Calculated properties

When VNi (space group Pm-3m, No. 221) is calculated with r²SCAN+rVV10, the mean density of states in a window of roughly ±0.2 eV centred on EF is 1.146 states/eV per atom, the mean Fermi velocity ⟨vF⟩ is 2.957 10⁵ m/s, the spin polarization P close to the Fermi level is 7.45 % and the largest on-site spin moment is 1.568 μB.

When Ti3NbC2N2 (space group R3m, No. 160) (uniaxial strain ε = -4.5% along [11-20]) is calculated with rev-vdW-DF2, the mean density of states in a window of roughly ±0.2 eV centred on EF is 0.372 states/eV per atom.

When CoPd (space group P3m1, No. 156) is calculated with optB88-vdW, the mean density of states in a window of roughly ±0.2 eV centred on EF is 0.924 states/eV per atom, the mean Fermi velocity ⟨vF⟩ is 3.482 10⁵ m/s, the spin polarization P close to the Fermi level is -59.38 % and the largest on-site spin moment is 1.765 μB. As measured, Co0.5Pd0.5 (alloy, Fm-3m) has an ordered moment of 1.97 μB (for Co, magnetic diffuse neutron scattering).

We ran WC on Sc2Al (space group P63/mmc, No. 194) and found that its mean density of states in a window of roughly ±0.2 eV centred on EF is 1.326 states/eV per atom.

We ran PBEsol on YbCo2Ga2 (space group I4/mmm, No. 139) (remark: doubtful: the average over energy may be far from the value at the Fermi level itself, and can even change the other way) and found that its mean density of states in a window of roughly ±0.2 eV centred on EF is 2.077 states/eV per atom.

When Hf5Bi2N3 (space group R-3m, No. 166) (at the lattice parameters of Hf5In2N3) is calculated with vdW-DF2, the mean density of states in a window of roughly ±0.2 eV centred on EF is 0.479 states/eV per atom.

We ran HISS on RhPt5Cu4 (space group P4/mmm, No. 123) and found that its mean density of states in a window of roughly ±0.2 eV centred on EF is 0.417 states/eV per atom.

When Cd2LaPt (space group Cmcm) is calculated with BEEF-vdW, the mean density of states in a window of roughly ±0.2 eV centred on EF is 0.462 states/eV per atom.

When Ba2FePbS6 (space group P4/mmm) is calculated with PBEsol, the mean density of states in a window of roughly ±0.2 eV centred on EF is 0.658 states/eV per atom, the spin polarization P close to the Fermi level is -23.95 % and the largest on-site spin moment is 2.744 μB.

We ran BEEF-vdW on nickel monoxide (space group I4/m, No. 87) (at the lattice parameters of ZnO) and found that its mean density of states in a window of roughly ±0.2 eV centred on EF is 0.795 states/eV per atom, its spin polarization P close to the Fermi level is -89.54 % and its largest on-site spin moment is 1.530 μB. Experimentally, unstrained NiO (phase not stated) has an ordered moment of 1.9 μB (for Ni, antiferromagnetic ordered phase).

When UNi2In (space group Fm-3m, No. 225) is calculated with r2SCAN, the mean density of states in a window of roughly ±0.2 eV centred on EF is 1.391 states/eV per atom and the mean Fermi velocity ⟨vF⟩ is 1.962 10⁵ m/s.

When AgCuNiSn (space group Pmmm, No. 47) (at the lattice parameters of AgCuPdSn) is calculated with vdW-DF2, the mean density of states in a window of roughly ±0.2 eV centred on EF is 0.516 states/eV per atom, the mean Fermi velocity ⟨vF⟩ is 6.351 10⁵ m/s and the largest on-site spin moment is 0.000 μB.

We ran vdW-DF-C09 on Ta2Ir (space group I4/mmm, No. 139) and found that its mean density of states in a window of roughly ±0.2 eV centred on EF is 0.934 states/eV per atom and its mean Fermi velocity ⟨vF⟩ is 3.788 10⁵ m/s.

When RhPtAl2 (space group Fm-3m, No. 225) is calculated with HSE06, the mean density of states in a window of roughly ±0.2 eV centred on EF is 0.495 states/eV per atom and the mean Fermi velocity ⟨vF⟩ is 6.630 10⁵ m/s.

When Nb6MoPd (space group I4/mmm, No. 139) (under biaxial strain of -1% in the (110) plane) is calculated with SOGGA, the mean density of states in a window of roughly ±0.2 eV centred on EF is 0.772 states/eV per atom.

When ScHfTi2N4 (space group P2/m, No. 10) is calculated with optPBE-vdW, the mean density of states in a window of roughly ±0.2 eV centred on EF is 0.389 states/eV per atom.

We ran r2SCAN on GaBr2 (space group P-3m1) and found that its mean density of states in a window of roughly ±0.2 eV centred on EF is 0.738 states/eV per atom and its mean Fermi velocity ⟨vF⟩ is 3.074 10⁵ m/s.

When SnSeTe (space group C2/m, No. 12) (under biaxial strain of +0.5% in the (100) plane) is calculated with r2SCAN (remark: doubtful: the average over energy may be far from the value at the Fermi level itself, and can even change the other way), the mean density of states in a window of roughly ±0.2 eV centred on EF is 0.377 states/eV per atom.

We ran vdW-DF3-opt2 on L12 TiPt3 (space group Pm-3m, No. 221) ([110] axis strained by -3%, remaining dimensions unchanged) (remark: doubtful) and found that its mean density of states in a window of roughly ±0.2 eV centred on EF is 0.468 states/eV per atom and its mean Fermi velocity ⟨vF⟩ is 2.467 10⁵ m/s.

When Ga3Al2N4P (space group R3m) (at 9 GPa) is calculated with r2SCAN, the mean density of states in a window of roughly ±0.2 eV centred on EF is 0.063 states/eV per atom.

When ScCuGa2 (space group Cmcm) is calculated with PBEsol, the mean density of states in a window of roughly ±0.2 eV centred on EF is 0.427 states/eV per atom, the G_VRH is 60.37 GPa, the isotropic Young's modulus in the Voigt–Reuss–Hill (VRH) scheme is 152.2 GPa, the νH is 0.260, the longitudinal sound velocity vl (polycrystalline) is 5.310 km/s and the aggregate shear-wave velocity VS is 3.023 km/s.

We ran r²SCAN+rVV10 on 1T-platinum diselenide (space group P-3m1, No. 164) (uniaxial strain ε = +1% along [11-20]) and found that its mean density of states in a window of roughly ±0.2 eV centred on EF is 0.182 states/eV per atom and its mean Fermi velocity ⟨vF⟩ is 3.569 10⁵ m/s.

When Ba2Au4Zn3Ga (space group P-4m2) (+4.5% biaxial strain in the (001) plane) is calculated with PBEsol, the mean density of states in a window of roughly ±0.2 eV centred on EF is 0.375 states/eV per atom and the direction-averaged in-plane stress σip (positive for tension) is 2.664 GPa.

When tin monotelluride (space group I41md, No. 109) is calculated with LDA, the mean density of states in a window of roughly ±0.2 eV centred on EF is 0.524 states/eV per atom and the mean Fermi velocity ⟨vF⟩ is 4.137 10⁵ m/s.

When D022 NbNi3 (under biaxial strain of +0.75% in the (001) plane) is calculated with PBEsol, the mean density of states in a window of roughly ±0.2 eV centred on EF is 0.424 states/eV per atom, the mean Fermi velocity ⟨vF⟩ is 3.993 10⁵ m/s, the energy difference ΔE with respect to the unstrained lattice is 1.228 meV atom⁻¹ and the direction-averaged in-plane stress σip (positive for tension) is 2.438 GPa.

We ran BEEF-vdW on AuCu2Mg (space group I-4m2) and found that its mean density of states in a window of roughly ±0.2 eV centred on EF is 0.303 states/eV per atom and its mean Fermi velocity ⟨vF⟩ is 11.24 10⁵ m/s.

When Ta3Pd2 (space group I4/mmm, No. 139) (under biaxial strain of -3% in the (100) plane) is calculated with WC, the mean density of states in a window of roughly ±0.2 eV centred on EF is 0.737 states/eV per atom.

We ran r²SCAN-L on Nb2Ga3 (space group P-1, No. 2) and found that its mean density of states in a window of roughly ±0.2 eV centred on EF is 0.397 states/eV per atom.

When HfRh4In2Si (space group P4/mmm, No. 123) is calculated with HSE06, the mean density of states in a window of roughly ±0.2 eV centred on EF is 0.364 states/eV per atom.

When Ta2Co2Ag (space group P4/mbm, No. 127) is calculated with PBEsol, the mean density of states in a window of roughly ±0.2 eV centred on EF is 0.795 states/eV per atom, the G_VRH is 81.17 GPa, the isotropic Young's modulus in the Voigt–Reuss–Hill (VRH) scheme is 216.2 GPa, the C11 is 287.6 GPa, the C12 is 165.9 GPa and the C13 is 176.0 GPa.

We ran PBEsol on Pd5Ag2Te (space group I4mm, No. 107) and found that its mean density of states in a window of roughly ±0.2 eV centred on EF is 0.483 states/eV per atom.

When Pb (space group Im-3m) is calculated with PBEsol, the mean density of states in a window of roughly ±0.2 eV centred on EF is 0.572 states/eV per atom and the mean Fermi velocity ⟨vF⟩ is 13.44 10⁵ m/s.